Calculated properties

| Compound | Space group | Case | experiment | Theory | Remark | Result |
|---|---|---|---|---|---|---|
| monoclinic InGaSeTe | Cm | +1.5% biaxial strain in the (100) plane | - | PBE+D3(BJ) | - | energy difference ΔE with respect to the unstrained lattice 2.631 meV atom⁻¹; average of the two in-plane principal stresses (tension taken as positive) 1.026 GPa |
| trigonal RbAg3O2 | P-3m1 | on the lattice of CsAg3O2 | - | DFT-PBE | - | average distance from each atom to its closest neighbor 2.356 angstrom; mean distance between the rubidium site and the 18 closest atoms 3.934 angstrom |
| GaAlB2N4 | Amm2 | +2% uniaxial strain along [100], other dimensions held | - | vdW-DF-cx | - | CBM effective mass 0.47 m₀ |
| orthorhombic TiSnS4 | Imma | +3.6% shear strain between [010] and [001] | - | DFT-PBEsol | - | average distance from each atom to its closest neighbor 2.454 angstrom; shortest bond length from Sn to its first coordination sphere 2.541 angstrom; maximum distance from Sn to its first-shell neighbors 2.627 angstrom |
| Co3NiSi8 | R-3m | -1% biaxial strain in the (0001) plane | - | GFN1-xTB (tight binding) | - | cell volume per atom 13.8 A^3/atom |
| MoSTe | - | 2D sheet, +1% biaxial strain in its plane | - | Stillinger-Weber (force field) | - | min. optical phonon freq. at Γ (imag. as negative) 157.2 1/cm |
| La3Au3As4 | I-43d | - | - | HSE03 | - | calculated energy band gap 1.03 eV |
| monoclinic LiMnO2 (lithium manganese(III) oxide) | P2/c | - | LiMnO2 (Pmmn): volume = 9.17 Å³/atom (diffraction) | DFT-PBE | - | cell volume per atom 9.4 A^3/atom |
| clinopyroxene magnesium metagermanate | - | +1.2% uniaxial strain along [001] | unstrained MgGeO3 (C2/c): volume = 10.88 Å³/atom (293 K, diffraction) | DFT-PBEsol | - | cell volume per atom 11.0 A^3/atom |
| stannite-type copper manganese tin selenide | - | - | - | DFT-PBEsol | - | average DOS within approximately ±0.2 eV of the Fermi level 0.210 states/eV per atom; spin polarization near the Fermi level 9.67 %; largest atomic spin magnetic moment 4.006 μB |
| trigonal Sn4S5Se3 | P3m1 | -4.5% biaxial strain in the (0001) plane | unstrained SnS1.25Se0.75 (alloy, P-3m1): optical gap = 1.71 eV (300 K, piezoreflectance) | B3LYP | - | calculated energy band gap 0.93 eV |
| hexagonal Ta2NbN3 | P-62m | -1.5% biaxial strain in the (0001) plane, other dimensions held | - | DFT-PBE | - | average DOS within approximately ±0.4 eV of the Fermi level 0.072 states/eV per atom; energy difference ΔE with respect to the unstrained lattice 13.65 meV atom⁻¹; average of the two in-plane principal stresses (tension taken as positive) -13.17 GPa |
| rhombohedral Mg2SnSiO6 | R3 | on the lattice of Mg2GeSiO6 | - | DFT-PBEsol | - | min. optical phonon freq. at Γ (imag. as negative) 208.0 1/cm |
| trigonal HfTiCN | P3m1 | - | - | DFT (LDA) | doubtful: it includes the strain energy of another functional's geometry | E_f -1.36 eV/atom |
| monoclinic In (indium) | C2/m | - | In (I4/mmm): band gap = 0 eV (a metal, no gap) | WC | - | calculated energy band gap 0.00 eV |
| orthorhombic K3CuMnO4 | Cmcm | - | - | PBE+U | - | net magnetic moment μ 0.44 μB per atom |
| Ba2CaTi3O9 | P-3m1 | - | - | r²SCAN+rVV10 | - | cell volume per atom 12.2 A^3/atom |
| hexagonal WNbS3Te | P-6m2 | - | - | DFT (LDA) | doubtful | average DOS within approximately ±0.4 eV of the Fermi level 0.398 states/eV per atom |
| Li2CdSiO4 | C2/m | +1.2% biaxial strain in the (001) plane | - | DFT-PBEsol | - | CBM effective mass 0.43 m₀ |
| rhombohedral Ga2PSb | R3m | on the lattice of In2PSb | - | DFT-PBE | - | average DOS within approximately ±0.2 eV of the Fermi level 0.114 states/eV per atom |
| hexagonal SiO2 (silicon dioxide) | P6_522 | +1.5% uniaxial strain along [0001], other dimensions held | unstrained SiO2 (phase not stated): electronic permittivity = 2.37; unstrained SiO2 (quartz, P3121): refractive index = 1.555 (average index), size of the birefringence = 0.009 (approximate value) | DFT-PBEsol | - | min. optical phonon freq. at Γ (imag. as negative) 19.86 1/cm; ⟨ε∞⟩ 2.007; n_avg (long-wavelength limit, mean over directions) 1.417; ne − no 0.010 |
| cubic BaTaO3 | Pm-3m | -3% biaxial strain in the (001) plane | - | WC | - | average DOS within approximately ±0.2 eV of the Fermi level 0.218 states/eV per atom |
| CdHgZnS3 | P3m1 | -3.6% biaxial strain in the (0001) plane, other dimensions held | - | PBE0 | - | calculated energy band gap 2.12 eV |
| tetragonal YNbO4 (yttrium niobate) | P-4m2 | at 6 GPa | YNbO4 (C2/c) at ambient pressure: band gap = 4.1 eV (powder, absorption edge and luminescence excitation) | DFT-PBEsol | - | calculated smallest valence-to-conduction band gap at the same k-point 2.135 eV |
| LaTi2BiO6 | R32 | - | - | WC | - | average DOS within approximately ±0.2 eV of the Fermi level 0.407 states/eV per atom |
| orthorhombic Mo3ReS8 | Pmm2 | - | - | r²SCAN+D3(BJ) | - | a-axis lattice constant 3.163 angstrom; lattice parameter b 12.28 angstrom; cell parameter along the c axis 5.501 angstrom; ρ_calc 5.676 g/cm^3; average distance from each atom to its closest neighbor 2.390 angstrom; shortest bond length from Mo to its first coordination sphere 2.394 angstrom |
| cubic Ba2ZrTiO6 | Fm-3m | - | Ba2ZrTiO6 (alloy, Pm-3m): band gap = 3.3 eV (diffuse reflectance) | r²SCAN0 | - | calculated energy band gap 4.90 eV |
| rhombohedral VMn3O8 | R-3m | +1.5% uniaxial strain along [11-20] | - | PBE+D3(BJ) | - | a-axis lattice constant 5.784 angstrom; cell parameter along the c axis 13.56 angstrom; ρ_calc 4.319 g/cm^3; average distance from each atom to its closest neighbor 1.917 angstrom; shortest bond length from V to its first coordination sphere 1.920 angstrom; maximum distance from V to its first-shell neighbors 1.938 angstrom |
| monoclinic AuCu7O4 | P2/m | - | - | MACE-MPA-0+D3(BJ) (machine-learned potential) | doubtful: it relaxed to a cell whose proportions differ from the given one's by over 8% | min. optical phonon freq. at Γ (imag. as negative) 43.51 1/cm |
| tetragonal GdNi9Pb2 | P4/mbm | - | - | PBE+U | - | E_f -0.06 eV/atom |
| BiSbO2Te2 | Cmmm | at 3 GPa | - | DFT-PBE | - | maximum distance from O to its first-shell neighbors 2.280 angstrom; change in cell volume -4.230 % |
| rhombohedral Sc2CS | R3m | - | - | DFT-PBEsol | without LO-TO splitting | top zone-centre optical mode 657 1/cm |